Calculated properties

compound  symmetry  case  method  remark  result  experimental value
ullmannite-type BiIrSe  -  -  DD-r2SCANH with spin-orbit coupling  -  DD-r2SCANH minimum direct gap minus fundamental gap 0.44 eV  -
Tb2V2O7  Fd-3m  (331) surface  r2SCAN  -  γ_surf 1.04 J/m^2  -
Sc5Tl2Bi2  No. 64  -  r2SCAN+rVV10  -  ρ 7.88 g/cc; energy relative to the most stable decomposition products -21 meV/atom; cohesive energy of the solid 4.06 eV atom⁻¹; N(E_F) 0.52 per eV per atom  -
CoNbO4  C2/m  -  r2SCAN+rVV10  -  calculated E_gap 1.16 eV  -
Hf2ZrN4  No. 62  -  HSE06  -  calculated E_gap 2.01 eV  -
LuMoO4  P-1  -  r2SCANh  -  static k value 16.6  -
Ca3CdO4  Cmmm  -  r2SCANh  -  calculated direct band gap 4.41 eV; ρ 4.57 g/cc; energy relative to the most stable decomposition products 1 meV/atom  -
NaCd2 (10-11) surface  No. 191  -  r2SCAN+rVV10  -  γ_surf 0.54 J/m^2  -
Ba3AsP2 (11-20) surface  No. 189  -  r2SCAN+rVV10  -  γ_surf 0.69 J/m^2  -
Zr2AlN MAX phase  -  -  r2SCAN  -  transport spin polarisation P_t (negative for minority spin) 0.00 %; lowest plasma frequency ω_p along any direction 3.77 eV; highest Drude plasma frequency along any direction 4.27 eV; ρλ 16.1 10⁻¹⁶ Ω m²; product of bulk resistivity and mean free path along the most favourable axis 15.8 10⁻¹⁶ Ω m²; highest ρλ among the transport axes 16.6 10⁻¹⁶ Ω m²  -
Sc5SbTe4  No. 166  -  r2SCAN, for the best-conducting or the mean polarisation  above a zero of ε1 at 1.52 eV that is too damped to count  lowest plasmon energy (best-conducting or mean polarization) 16.59 eV  -
Co3(BO3)2 kotoite  -  -  HSE06  -  E_form -1.98 eV atom⁻¹  -
Ba3Ag4Au4 (112) surface  No. 71  -  r2SCAN  -  γ_surf 0.59 J/m^2  -
YNi2B2C  No. 139  -  r2SCAN  -  ρ 6.19 g/cc; energy relative to the most stable decomposition products -29 meV/atom; cohesive energy of the solid 6.12 eV atom⁻¹; N(E_F) 0.55 per eV per atom  -
Li2CaGeO4  No. 121  -  r2SCAN+rVV10  -  volume per atom 10.7 Å³ per atom  volume = 10.89 Å³/atom (diffraction)
monoclinic Y2WO6  -  -  HSE06  -  calculated direct band gap 4.89 eV; calculated band-gap energy (incl. SOC) 4.81 eV  -